DFT results

We ran r2SCAN on rhombohedral MgLuPd4In2 [R-3m] and found that its length of lattice vector a is 4.649 Å, its c-axis length is 22.61 Å, its crystallographic density D_x is 10.06 g/cm³, its mean nearest-neighbor separation is 2.774 Å, its shortest Pd–neighbor distance in the first coordination shell is 2.758 Å and its distance from Pd to its farthest first-shell neighbor is 3.359 Å.
When triclinic In2Ga2B4AsP7 [P1] (P1 site ordering, fraction of unlike pairs = 17%) is calculated with PBEsol (remark: doubtful: a label or description may not fit the structure that was computed), the total energy with respect to the P1 configuration with 32% unlike-atom pairs is 4.485 meV atom⁻¹.
When hexagonal HfZrB4 [P6/mmm] (-2% (10-10) biaxial strain) is calculated with HISS, the average volume per atom is 9.6 Å^3/atom.
When tetragonal Hf2ZrPbO8 [P-42m] is calculated with HSE06, the absorption edge at α = 10 μm⁻¹ is 4.166 eV, the reflectance (589 nm) is 14.96 %, the n(589 nm) is 2.261, the optical extinction coefficient at a wavelength of 589 nm is 0.000, the n(193 nm) is 2.588 and the optical extinction coefficient at a wavelength of 193 nm is 0.268.
We ran rVV10 on trigonal NbTi2SnS8 [P3m1] and found that its C33 is 43.62 GPa, its C44 is 6.37 GPa and its Poisson's ratio (Hill) is 0.281.
When tetragonal WRu2Ga [P4/mmm] is calculated with MACE-MPA-0 (machine-learned potential), the bulk modulus K is 264 GPa.
We ran PBEsol on orthorhombic CrAu2 [Pnma] (remark: not the ground state) and found that its ΔH_f is 0.20 eV/atom.
When trigonal TeAsBr [P3m1] is calculated with rev-vdW-DF2, the frequency of the lowest Γ-point optical mode (negative values denote imaginary frequencies) is 78.10 cm⁻¹.
When triclinic C8H6N2O2Se4 [P-1] is calculated with r2SCAN+D3(BJ) (remark: doubtful), the effective mass of electrons is 0.70 m0.
When RuFeCoGa [F-43m] is calculated with RPA@PBEsol (remark: doubtful: it includes the strain energy of another functional's geometry), the ΔH_f is -0.22 eV/atom.
We ran PBEsol on CaMgGe2P4 [I-4] (remark: doubtful: it relaxed to a cell whose proportions differ from the given one's by over 8%) and found that its effective mass of electrons is 0.18 m0.
We ran PBEsol on monoclinic PdIn [C2/m] and found that its ΔH_f is -0.53 eV/atom. Experiment gives PdIn (Pm-3m) a formation enthalpy of -122.8 kJ/mol (powder, 320 K, liquid-tin solution calorimetry).
We ran r2SCAN on rhombohedral TiSnTaS6 [R3] (+0.8% (0001) biaxial strain) and found that its DOS within ~0.2 eV of E_F is 0.201 states/eV per atom.
We ran rev-vdW-DF2 on orthorhombic bismuth trifluoride [Cmcm] and found that its absorption edge at α = 10 μm⁻¹ is 5.282 eV, its reflectance (589 nm) is 11.13 %, its n(589 nm) is 2.002, its optical extinction coefficient at a wavelength of 589 nm is 0.000, its n(193 nm) is 2.553 and its optical extinction coefficient at a wavelength of 193 nm is 1.204. When BiF3 (phase not stated) is measured, the refractive index is 1.74 (at 589 nm).
We ran HSE06 on orthorhombic Sr2HgAsSb [Cmc2_1] (+0.5% (001) biaxial strain) and found that its length of lattice vector a is 4.631 Å, its lattice constant b is 17.08 Å, its c-axis length is 7.964 Å, its crystallographic density D_x is 6.038 g/cm³, its mean nearest-neighbor separation is 2.942 Å and its shortest Hg–neighbor distance in the first coordination shell is 2.766 Å.
When monoclinic In3Ga4PAs6 [Cm] is calculated with SevenNet-l3i5+D3(BJ) (machine-learned potential), the average volume per atom is 24.8 Å^3/atom.
When orthorhombic lead sulfide [Cmcm] is calculated with mBJ, the effective mass of electrons is 0.28 m0. Experiment gives PbS (halite, Fm-3m) an electron mass of 0.16 m_e (density-of-states).
We ran LDA on Hg6S4SeTe [Cm] (remark: doubtful: it includes the strain energy of another functional's geometry) and found that its ΔH_f is -0.19 eV/atom.
We ran PBEsol on UCoGa [P-62m] (+2.4% biaxial strain in the (0001) plane) and found that its theoretical band gap is 0.00 eV. Measurements on unstrained UCoGa (ZrNiAl type, P-62m) find a band gap of 0 eV (a metal, no gap).
We ran r2SCAN on monoclinic YbRu2O4 [P2/m] and found that its DOS within ~0.4 eV of E_F is 0.490 states/eV per atom.
We ran PET-MAD-S 1.6 (machine-learned potential) on SnZn5Se2Te4 [P3m1] and found that its C44 is 16.03 GPa, its Poisson's ratio (Hill) is 0.298, its longitudinal wave velocity of the polycrystalline aggregate is 3.607 km/s, its v_t (polycrystal) is 1.935 km/s and its Debye characteristic temperature from elastic data is 210.3 K.
When In2SSe2 [I41md] (at 2 GPa) is calculated with SCAN, the median energy of optical transitions is 5.671 eV.
When hexagonal CaMgPH [P6_3mc] is calculated with r2SCAN, the direction-averaged hole mass m_h (harmonic mean) is 0.558 m0.
We ran PBEsol on hexagonal BaAg2 [P6/mmm] and found that its length of lattice vector a is 4.798 Å, its crystallographic density D_x is 6.925 g/cm³ and its mean nearest-neighbor separation is 3.010 Å.